LaSnPb2 (space group P4/mmm)
functional: PET-OMAD-S (machine-learned potential)
volume: 28.6 Å3/atom

SnSi3 (space group P-4m2), -2.4% uniaxial strain along [100]
functional: PET-OMat-S (machine-learned potential)
volume: 23.5 Å3/atom

MgZnSe2 (space group R-3m, no. 166), -3.6% uniaxial strain along [0001]
functional: PBEsol
volume: 18.9 Å3/atom

cubic scandium(III) nitride, -1% uniaxial strain along [001]
functional: PBE
volume: 11.4 Å3/atom
experiment: unstrained ScN (Fm-3m): volume 10.94 Å³/atom (diffraction)

Cd2SSe (space group P-6m2)
functional: PBE
volume: 22.4 Å3/atom

KNa3I4 (space group Pm-3m)
functional: PBE
volume: 38.0 Å3/atom

LiGa3 (space group Pm-3m)
functional: PBEsol
volume: 15.9 Å3/atom

CaCuP (space group P63/mmc, no. 194)
functional: PET-OMat-S (machine-learned potential)
volume: 18.5 Å3/atom

Zr2NbCN2 (space group P3m1, no. 156)
functional: PBEsol
volume: 11.6 Å3/atom

β-cristobalite silicon(IV) oxide (space group I-42d, no. 122), +1.5% biaxial strain in the (001) plane
functional: non-SCC DFTB (tight binding)
volume: 14.4 Å3/atom
experiment: unstrained SiO2 (P3221): volume 12.57 Å³/atom (diffraction)

BaCu2Se2 (space group I4/mmm), -1% biaxial strain in the (001) plane
functional: MACE-MPA-0 (machine-learned potential)
volume: 22.1 Å3/atom
experiment: unstrained BaCu2Se2 (I4/mmm): volume 21.52 Å³/atom (diffraction)

LaGa2 (space group P6/mmm, no. 191)
functional: r²SCAN
volume: 23.9 Å3/atom
experiment: volume 23.71 Å³/atom (diffraction)